Computed values

compound, symmetry, case, method, remark, result, observed
Cu2AuGaSe2S2, Fmm2, "SL with (m, n) = (1, 1)", MACE-MPA-0 (machine-learned potential), -, formation energy -0.27 eV per atom, -
CoTeS, Pmn21, -, BEEF-vdW, -, volume 18.6 Å³ per atom, -
Mo2RhCo, I4/mmm, -, DFT-PBEsol, -, calculated band gap 0.00 eV, -
rock-salt PbSe, Fm-3m, -, DFT-HSE06, -, calculated band gap 0.81 eV, band gap = 0.28 eV (cubic)
CdHgZn4Se2Te4, C222, "SL with (m, n) = (2, 2)", DFT-HSE06, -, volume 26.0 Å³ per atom, -
TaSeS, R3m, "SL with (m, n) = (4, 4)", r²SCAN+D3(BJ), -, density 7.809 g/cm³; mean distance to the nearest neighbour 2.530 Å; lattice constant a 3.383 Å; lattice constant c 75.15 Å; mean distance from Se to its 3 nearest neighbours 2.579 Å; mean distance from S to its 3 nearest neighbours 2.483 Å, -
GaAlO3, R3c, -, mTASK, -, calculated band gap 5.99 eV, "GaAlO3 (alloy, R-3c): band gap = 6.45 eV (film, XPS energy-loss onset)"
Fe3Pd4Ni, I4/mmm, -, HSE12, "doubtful: the cells may be in different spin or electronic states, so their differences needn't come from the stated change", magnetic moment 1.52 μB per atom, -
Fe2Ni5Pd5, Pmmm, 1 + 1 superlattice, PET-OMat-S (machine-learned potential), -, bulk modulus 146 GPa, -
Ta3Nb3Zn2, R-3, "SL with (m, n) = (2, 2)", DFT-PBEsol, -, volume 16.7 Å³ per atom, -
β-TiCu3, -, -, MS0, doubtful: it includes the strain energy of another functional's geometry, formation energy -0.15 eV per atom, -
SnGeSe4, P2221, "SL with (m, n) = (2, 2)", r²SCAN+D3(BJ), doubtful: it includes the strain energy of another functional's geometry, formation energy -0.33 eV per atom, -
Nb5Ag, Cmmm, -, DFT-PBEsol, -, formation energy 0.10 eV per atom, -
CuAgIn2Te4, Pm, "SL with (m, n) = (2, 2)", DFT-r2SCAN, -, mean distance from Cu to its 4 nearest neighbours 2.616 Å; mean distance from Ag to its 4 nearest neighbours 2.768 Å, -
Pd3Pb, Pm-3m, -, DFT-r2SCAN, -, density 12.96 g/cm³; mean distance to the nearest neighbour 2.879 Å; lattice constant a 4.071 Å; mean distance from Pb to its 12 nearest neighbours 2.879 Å, "density = 13.32 g/cm³ (synthetic), a = 4.01 Å (L1_2 (AuCu3 type))"
TiCo2CuAlGa, Pmc21, "SL with (m, n) = (2, 2)", DFT-r2SCAN, -, volume 12.4 Å³ per atom, -
BaMgBiH, P4/nmm, -, DFT-PBEsol, -, formation energy -0.67 eV per atom, -
TaNbB3, C2/m, 2 + 2 superlattice, DFT-r2SCAN, -, volume 10.0 Å³ per atom, -
MoCo2Ga, I4/mmm, -, DFT-PBEsol, -, magnetic moment 0.11 μB per atom, -
NbZn2Tl, P4/mmm, -, revTPSS, doubtful: it includes the strain energy of another functional's geometry, formation energy 0.04 eV per atom, -
MoPdCoNiGe2, P4mm, "SL with (m, n) = (2, 2)", DFT-r2SCAN, "doubtful: the average over energy may be far from the value at the Fermi level itself, and can even change the other way", density of states within about 0.4 eV of the Fermi level 0.798 states/eV per atom, -
LuScSe2, P-6m2, "SL with (m, n) = (2, 2)", DFT (LDA), -, density of states within about 0.4 eV of the Fermi level 0.458 states/eV per atom, -
Zr4Mn3Rh, P4/mmm, -, DFT-r2SCAN, -, formation energy -0.24 eV per atom, -
trititanium aluminide, P63/mmc, -, WC, -, calculated band gap 0.00 eV, "band gap = 0 eV (metallic, no gap)"
ZrSnS2TeSe, Pm, "SL with (m, n) = (1, 1)", r²SCAN+D3(BJ), -, density 5.077 g/cm³; mean distance to the nearest neighbour 2.625 Å; lattice constant a 6.696 Å; lattice constant b 3.753 Å; lattice constant c 12.51 Å; β of the conventional cell 90.12 °, -
Nb2AlGa, P2/c, "SL with (m, n) = (2, 2)", DFT-r2SCAN, -, volume 16.7 Å³ per atom, -
Fe6AlGa, Pmmm, 3 + 3 superlattice, DFT-r2SCAN, -, density of states within about 0.4 eV of the Fermi level 0.745 states/eV per atom; spin polarisation near the Fermi level -52.85 %; largest spin moment on one atom 2.541 μB, -
PbAt2, -, "2D form, bilayer, 0° twist, At atop Pb", rev-vdW-DF2, -, binding energy of the two layers 0.197 J/m², -
chalcopyrite zinc silicon diarsenide, -, -, DFT-HSE06, -, formation energy -0.29 eV per atom, formation enthalpy = -92.9 kJ/mol
Sc2SnS, R-3m, -, DFT-PBEsol, -, density of states within about 0.4 eV of the Fermi level 0.570 states/eV per atom, -
BiInAsP, P3m1, "SL with (m, n) = (3, 3)", PET-OMAD-S (machine-learned potential), -, bulk modulus 69 GPa, -
Hf3Zr3MnInBi, P-6, "SL with (m, n) = (1, 1)", DFT-HSE06, doubtful: it includes the strain energy of another functional's geometry, formation energy -0.01 eV per atom, -